Computed values

Formula  Symmetry  System  Theory  Remark  Result  experiment
CsTl2FeF5 (cesium thallium iron fluoride)  P4/mbm  -  DFT-r2SCAN  -  net magnetization 0.4 μB/atom  -
rock-salt rubidium iodide  Fm-3m  -  PET-MAD-S 1.6 (machine-learned potential)  -  cell volume per atom 51 A^3/atom  volume = 49.47 Å³/atom (diffraction)
PbSnSeTe  R3m  -  DFT-PBE  -  cell volume per atom 32 A^3/atom  -
InAl2As2Sb  Imm2  -2% uniaxial strain along [001]  DFT-r2SCAN  -  maximum distance from In to its first-shell neighbors 2.760 Å; strain averaged over the two transverse directions 0.679 %  -
zirconium disulfide (ZrS2)  -  nanosheet  HSE06@PBE  -  theoretical smallest valence-to-conduction band gap at the same k-point 2.893 eV  -
InGaPSb  R3m  on the lattice of InGaAsSb  optB88-vdW  without LO-TO splitting  highest-frequency Γ mode without LO–TO splitting 293 cm-1  -
SnZnSSe  P3m1  -  vdW-DF2  -  formation energy -0.6 eV atom⁻¹  -
TaReS2Se2  P3m1  -  DFT (LDA)  -  formation energy -0.7 eV atom⁻¹  -
CoRh  C2/m  -  MACE-MPA-0 (machine-learned potential)  -  formation energy 0.1 eV atom⁻¹  -
zinc-blende GaN  F-43m  -  revTPSS  -  cell volume per atom 12 A^3/atom  GaN (P63mc): volume = 11.52 Å³/atom (diffraction)
Sc2LaAlO6 (scandium lanthanum aluminum oxide)  R3  P = 12 GPa  DFT-PBE  -  theoretical electronic band gap 4.3 eV  -
GaB5P6  Cm  -  PET-OMAD-S (machine-learned potential)  -  formation energy -0.3 eV atom⁻¹  -
Pt3NiGeSi3  Pm  -  DFT-r2SCAN  -  formation energy -0.6 eV atom⁻¹  -
Ga3NPAs  Cm  (001)-plane biaxial strain: +1%  DFT-PBEsol  -  a-axis length 12.35 Å; b 3.711 Å; c-axis lattice parameter 10.23 Å; calculated density 5.147 g/cm3; mean NN distance 2.120 Å; shortest P–neighbor distance in the first coordination shell 2.333 Å  -
ScGaNb2O8  C222  -  PET-OMat-S (machine-learned potential)  without LO-TO splitting  highest-frequency Γ mode without LO–TO splitting 882 cm-1  -
ordered In0.75Ga0.25N  R3m  -  GFN1-xTB (tight binding)  -  K0 81 GPa  -